DFT results

[r2SCAN meta-GGA] hexagonal-diamond Ge in P63/mmc, at 1.5 GPa: volume per atom = 22 Å³/atom [experiment: Ge (Fd-3m) at ambient pressure: volume 22.63 Å³/atom (298 K, diffraction)]